Q: What does CHGNet 0.3.0 (machine-learned potential) give for Heusler MnFe2Al (space group Fm-3m) (+2.4% uniaxial strain along [110]) (remark: not the ground state)?
A: The energy relative to the unstrained cell is 2.406 meV/atom and the uniaxial stress, positive in tension is 3.004 GPa.

Task: estimate the r²SCAN+D3(BJ)-ATM result for HfSiO4 (space group P-6m2).
Answer: volume 22.9 Å³ per atom
In experiments on HfSiO4 (I41/amd), the volume is 10.73 Å³/atom (diffraction).

Q: What does PBE give for a 2D form of diindium trisulfide?
A: The ionization energy is 6.87 eV.

Q: What does PBE+U give for titanium(IV) oxide (space group #227) (biaxially strained by +1.5% in the (001) plane)?
A: The energy relative to the unstrained cell is 1.960 meV/atom and the mean in-plane stress, positive in tension is 0.831 GPa.

Task: estimate the r2SCAN result for niobium monophosphide (space group #187) (biaxially strained by -0.75% in the (10-10) plane).
Answer: volume 15.8 Å³ per atom

Task: estimate the PET-MAD-S 1.6 (machine-learned potential) result for ordered Sn0.5Ge0.5O2 (space group #65) (biaxially strained by +1% in the (001) plane) (remark: without LO-TO splitting).
Answer: highest zone-center phonon 784 cm⁻¹

Task: estimate the PET-OMat-S (machine-learned potential) result for Sc4Ga3BN8 (space group Pm) (at 6 GPa).
Answer: volume 11.9 Å³ per atom

Task: estimate the PET-OMAD-S (machine-learned potential) result for a 2D form of niobium(IV) sulfide.
Answer: lowest optical phonon at the zone centre (negative if imaginary) 226.0 cm⁻¹

Task: estimate the HSE06 result for Li2TaNbS6 (space group Pmc21).
Answer: computed smallest direct gap 1.438 eV

Q: What does PBEsol give for TiSiO4 (space group P63mc) (+0.5% biaxial strain in the (0001) plane)?
A: The energy relative to the unstrained cell is 0.401 meV/atom and the mean in-plane stress, positive in tension is 0.733 GPa.

Task: estimate the PBEsol result for samarium(II) sulfide (space group #225).
Answer: lattice constant a 5.688 Å, density 6.583 g/cm³, mean distance to the nearest neighbour 2.844 Å, shortest distance from Sm to its first shell of neighbours 2.844 Å and longest distance from Sm to its first shell of neighbours 2.844 Å
In the lab, it shows a = 5.962 Å (NaCl type, powder, 301 K, X-ray diffraction) and a density of 5.69 g/cm³.

Q: What does PBE+D3(BJ) give for ordered WSe1.25Te0.75 (space group #8) (remark: doubtful)?
A: The hole mass (harmonic mean over directions) is 1.107 m_e.

Task: estimate the r2SCAN result for a 2D form of ordered FeSe0.5Te0.5.
Answer: magnetic moment 1.66 μB per atom

Q: What does r²SCAN+rVV10 give for a sheet of CoPS4?
A: The ionization energy is 6.04 eV.

Task: estimate the PBEsol result for Cd2SeTe (space group P3m1) (at 8 GPa).
Answer: lattice constant a 4.249 Å, lattice constant c 7.008 Å, density 6.537 g/cm³, mean distance to the nearest neighbour 2.572 Å and mean distance from the Cd site to its 4 nearest neighbours 2.614 Å

Task: estimate the EAM (force field) result for TiW (space group #65) (ε_[010] = +3%, uniaxial).
Answer: lowest optical phonon at the zone centre (negative if imaginary) 73.42 cm⁻¹

Task: estimate the PBE0 result for 2H-Si0.5Ge0.5.
Answer: computed band gap 1.79 eV
Measurements on Si0.5Ge0.5 (alloy, amorphous) find an optical gap of 1.45 eV (film, hydrogenated a-Si,Ge:H, about 50 at.% Ge, glow discharge, Tauc plot).

Q: What does PBE give for ordered SrHf0.5Zr0.5O3 (space group #38)?
A: The density is 6.237 g/cm³, the mean distance to the nearest neighbour is 2.184 Å, the lattice constant a is 8.308 Å, the lattice constant b is 5.872 Å, the lattice constant c is 5.904 Å and the mean distance from the Zr site to its 4 nearest neighbours is 2.070 Å.

Q: What does PET-OMAD-S (machine-learned potential) give for Ta6AlSnC4 (space group #187)?
A: The volume is 13.5 Å³ per atom.

Q: What does PBEsol give for Ba2CuO2Cl (space group #166) (biaxially strained by -2% in the (0001) plane)?
A: The volume is 23.8 Å³ per atom.
Experiment gives unstrained Ba2CuO2Cl (R-3m) a volume of 24.99 Å³/atom (diffraction).

Q: What does MACE-MPA-0 (machine-learned potential) give for Fe2Co3Ni3 (space group P-4m2) (-1.6% biaxial strain in the (001) plane)?
A: The volume is 11.1 Å³ per atom.

Task: estimate the LDA+U result for nickel rhodite (space group #227) (remark: not the ground state).
Answer: density of states within about 0.4 eV of the Fermi level 0.609 states/eV per atom and largest spin moment on one atom 1.500 μB

Q: What does PBEsol give for AlGa3O6 (space group Cm) (remark: doubtful)?
A: The hole mass (harmonic mean over directions) is 3.186 m_e.

Q: What does PBEsol give for Ga2In3AlN6 (space group #25) (4 GPa) (remark: doubtful: the gap is so narrow that the bands may be inverted)?
A: The electron effective mass is 0.25 electron masses.